First-principles data

Task: estimate the r2SCAN meta-GGA result for PdCoO2 delafossite ((10-10) biaxial strain, ε = -1.6%) (remark: without LO-TO splitting).
Answer: ω_max(Γ) 748 1/cm
In experiments on unstrained PdCoO2 (delafossite, R-3m), the highest zone-centre phonon is 730 cm⁻¹ (single crystal).